First-principles data

Within rSCAN, LaCrC2 (Amm2) (at 2 GPa) is found to have a density of states within about 0.2 eV of the Fermi level of 0.321 states/eV per atom, a mean Fermi velocity of 4.015 10⁵ m/s, a spin polarisation near the Fermi level of 21.15 % and a largest spin moment on one atom of 1.844 μB.
Within DFT (PBEsol), Ta2In2C (R-3m) is found to have a density of states within about 0.2 eV of the Fermi level of 0.374 states/eV per atom, a shear modulus (Hill average) of 76.77 GPa, a Young's modulus (Hill average) of 195.5 GPa, an elastic constant C11 of 257.5 GPa, an elastic constant C12 of 76.94 GPa and an elastic constant C13 of 84.94 GPa.
Within TPSS, Ge2Nb2TaV (Immm) is found to have a density of states within about 0.2 eV of the Fermi level of 0.609 states/eV per atom.
Within M06-SX, SnMoSe3Te (Pm) is found to have a density of states within about 0.2 eV of the Fermi level of 0.218 states/eV per atom.
Co4CuPd (P-6) was studied in DFT-LDA, where its density of states within about 0.2 eV of the Fermi level equals 0.960 states/eV per atom, its spin polarisation near the Fermi level equals -70.26 % and its largest spin moment on one atom equals 1.685 μB.
Within r2SCAN-L, Ni3Sn-type InTi3 is found to have a density of states within about 0.2 eV of the Fermi level of 0.941 states/eV per atom.
Within r2SCAN meta-GGA, Pb2SnTe4Zn (P4/mmm) (at p = 4 GPa) is found to have a density of states within about 0.2 eV of the Fermi level of 0.168 states/eV per atom.
Lu4Pd5In (P4/mmm) (on the lattice of Sc4Pd5In) was studied in r2SCAN meta-GGA, where its density of states within about 0.2 eV of the Fermi level equals 0.512 states/eV per atom, its shear modulus (Hill average) equals 55.05 GPa, its Young's modulus (Hill average) equals 148.7 GPa, its elastic constant C11 equals 224.5 GPa, its elastic constant C12 equals 134.3 GPa and its elastic constant C13 equals 135.7 GPa.
Within r2SCAN meta-GGA, CaAuP (I-4m2) is found to have a density of states within about 0.2 eV of the Fermi level of 0.200 states/eV per atom, a shear modulus (Hill average) of 28.81 GPa, a Young's modulus (Hill average) of 77.22 GPa, an elastic constant C11 of 122.8 GPa, an elastic constant C12 of 46.02 GPa and an elastic constant C13 of 58.22 GPa.
Within DFT-LDA, AsPZn (P3m1) is found to have a density of states within about 0.2 eV of the Fermi level of 0.325 states/eV per atom and a mean Fermi velocity of 9.119 10⁵ m/s.
Within DFT (PBEsol), CoMn4Ta5 (P4/mmm) is found to have a density of states within about 0.2 eV of the Fermi level of 0.425 states/eV per atom, a spin polarisation near the Fermi level of 14.22 % and a largest spin moment on one atom of 1.172 μB.
Within DFT (PBEsol), CoPtRuV (Pmmm) is found to have a density of states within about 0.2 eV of the Fermi level of 0.668 states/eV per atom, a mean Fermi velocity of 3.897 10⁵ m/s, a shear modulus (Hill average) of 180.3 GPa, a Young's modulus (Hill average) of 449.0 GPa, a Poisson's ratio (Hill average) of 0.245 and a longitudinal speed of sound in a polycrystal of 6.333 km/s.
InPd6V (P4/mmm) was studied in TM, where its density of states within about 0.2 eV of the Fermi level equals 0.611 states/eV per atom, its spin polarisation near the Fermi level equals 42.29 % and its largest spin moment on one atom equals 0.950 μB.
Within r2SCAN meta-GGA, UPdSb2 (P4/nmm) (remark: not the ground state) is found to have a density of states within about 0.2 eV of the Fermi level of 1.087 states/eV per atom, a spin polarisation near the Fermi level of 26.04 % and a largest spin moment on one atom of 2.442 μB.
Within DFT-LDA, AlB2Mn2 MAB phase is found to have a density of states within about 0.2 eV of the Fermi level of 0.561 states/eV per atom, a spin polarisation near the Fermi level of 21.13 % and a largest spin moment on one atom of 0.377 μB. In experiments on AlB2Mn2 (Cmmm), the ordered moment is 0.71 μB (for Mn, 1.6 K, neutron powder diffraction).
TiAgAl3 (P3m1) (at 20 GPa) was studied in LAK, where its density of states within about 0.2 eV of the Fermi level equals 0.499 states/eV per atom.
Within DFT (PBEsol), AgAuIn4Yb2 (Amm2) (remark: doubtful: the average over energy may be far from the value at the Fermi level itself, and can even change the other way) is found to have a density of states within about 0.2 eV of the Fermi level of 2.172 states/eV per atom.
Au5Zn (P-62m) (uniaxial [0001] strain of -1.5%) was studied in TPSS, where its density of states within about 0.2 eV of the Fermi level equals 0.273 states/eV per atom.
CdMn2Ti (P4/mmm) was studied in WC (remark: doubtful), where its density of states within about 0.2 eV of the Fermi level equals 0.788 states/eV per atom, its mean Fermi velocity equals 2.277 10⁵ m/s, its spin polarisation near the Fermi level equals -80.13 % and its largest spin moment on one atom equals 2.390 μB.
Within r2SCAN meta-GGA, GePd3RuSi3 (R3) (same cell size and shape as RuCo3GeSi3) is found to have a density of states within about 0.2 eV of the Fermi level of 0.284 states/eV per atom.
In3Mg4Sn (P4/mmm) (same cell size and shape as Mg4In3Ga) was studied in AM05 (remark: doubtful), where its density of states within about 0.2 eV of the Fermi level equals 0.395 states/eV per atom.
Hf4MgN2Te (P-6m2) was studied in MS0, where its density of states within about 0.2 eV of the Fermi level equals 0.456 states/eV per atom.
Y2CoRu2 (Immm) was studied in r2SCAN+rVV10, where its density of states within about 0.2 eV of the Fermi level equals 0.583 states/eV per atom, its spin polarisation near the Fermi level equals -10.57 % and its largest spin moment on one atom equals 1.731 μB.
B19 PtV (Pmma) (uniaxial [100] strain of +2.4%) was studied in TM (remark: doubtful: the average over energy may be far from the value at the Fermi level itself, and can even change the other way), where its density of states within about 0.2 eV of the Fermi level equals 1.012 states/eV per atom.